First-principles data

When Ge$_{2}$Ni$_{3}$PdPt$_{2}$Si (space group #6) is calculated with DFT (PBEsol), the mean atomic volume is 13.3 Å^3/atom. We ran DFT (PBEsol) on Cl$_{6}$CsKSn (space group #216) and found that its formation energy per atom is -1.55 eV per atom. We ran PBE+D3(BJ) on the (11-20) surface of Sn3Ge (space group P3m1) (4.5 Å film, hydrogen-capped) and found that its surface energy referenced to the bulk and molecular H$_{2}$ is 0.537 J m-2. When the (100) surface of KNi2Se2 (space group I4/mmm) (5.8 Å film) is calculated with DFT (PBEsol), the specific surface energy is 0.52 J m-2. We ran HSE06 hybrid DFT on a 2D sheet of ordered W$_{0.5}$Mo$_{0.5}$O$_{3}$ (space group #38) (2 layers) (remark: doubtful) and found that its electron affinity (EA) is 8.06 eV. When 4Hb-tantalum diselenide (space group #194) is calculated with PBE+D3(BJ), the lattice parameter a is 3.430 Å, the c lattice constant is 24.61 Å, the D$_{calc}$ is 8.979 g/cm^3, the mean nearest-neighbour (NN) spacing is 2.595 Å and the average interlayer spacing is 6.152 Å. When it is measured, a = 3.46, c = 25.188 Å (4Hb). When TaSe2 (2H, P63/mmc) is measured, the density is 8.66 g/cm³. We ran optB86b-vdW on a neutral Si vacancy (V$_{\mathrm{Si}}$) (5-fold site) in IrLaSi$_{3}$ (space group #107) (45-atom cell) and found that its D(E) averaged from about 0.4 eV below to about 0.4 eV above E$_{F}$ is 0.333 states/eV per atom. We ran SevenNet-0 (machine-learned potential) on CrSi$_{4}$W (space group #65) and found that its mean atomic volume is 12.8 Å^3/atom. We ran DFT-LDA on the (100) surface of TiCoSi (space group Pnma) (12.1 Å film) and found that its electron work function is 4.93 eV. We ran DFT (PBEsol) on a Ge dopant on a Sb site (Ge$_{\mathrm{Sb}}$) in ordered In$_{0.5}$Al$_{0.5}$Sb (space group #115) (1 in 16) and found that its calculated largest eigenvalue gap in the neighborhood of the Fermi level is 0.487 eV and its calculated gap between the highest occupied and lowest unoccupied levels is 0.000 eV. We ran GLLB-SC on a sheet of Ge2SSe (space group P21/m) (3 layers) and found that its calculated minimum direct band gap is 1.969 eV. In experiments on bulk Ge2SSe (alloy, Pnma), the smallest direct gap is 1.38 eV (polarised absorption and photoreflectance). We ran HSEsol on S substituting for Br in a sheet of MoAsBr (1 in 12) (remark: doubtful) and found that its ionisation energy is 6.38 eV.